Simulation summary

Compound  Space group  Method  Compression modulus [GPa]  lab value
Ba5Sb4  Cmce  DFT (r2SCAN)  30  -
TiGeTe  Immm  r²SCAN+rVV10  87  -
Li2SrSiS4  I-42m  DFT (r2SCAN)  47  -
Ca2P2S6  P21/c  DFT (r2SCAN)  37  -
silicon-I  -  r²SCAN+rVV10  98  bulk modulus 98 GPa (isothermal)
C3N3F3  C2/c  r²SCAN+D4  7  -
BaSi6N8  Imm2  r²SCAN+rVV10  174  -
kesterite-type Cu2ZnSiTe4  -  DFT (r2SCAN)  54  -
calcium tellurate  Pbcn  DFT (r2SCAN)  95  -
MgZr2H6  P-3m1  DFT (r2SCAN)  109  -
Fe2Co2Al7  C2/m  DFT (r2SCAN)  137  -
SrPt4Ge2  P42/mnm  DFT (r2SCAN)  159  -
2H-CuAlO2  P63/mmc  r²SCAN+U  185  CuAlO2 (R-3m): bulk modulus 200 GPa (high-pressure X-ray diffraction)
zinc-blende CdSe  F-43m  r²SCAN+rVV10  54  CdSe (P63mc): bulk modulus 54 GPa (polycrystal, 298 K)
CaCr2Se4  P2/m  DFT (r2SCAN)  55  -
LaCo2Ga  Pmma  DFT (PBEsol)  87  -
Li3BiZn2O6  C2/m  DFT (r2SCAN)  109  -
C6H14N4  C2/c  r²SCAN+rVV10  12  -
Ga2VO4  P4122  r²SCAN+U  202  -
SrCu3Mn4O12  Im-3  r²SCAN+U  216  -
Dy2OsGa3  P63/mmc  DFT (r2SCAN)  118  -
SrZnSn2  P2_1/m  DFT (r2SCAN)  46  -
FeCo8  I4/mmm  DFT (r2SCAN)  205  -
Na2Cu5Si4O14  P-1  r²SCAN+U+rVV10  82  -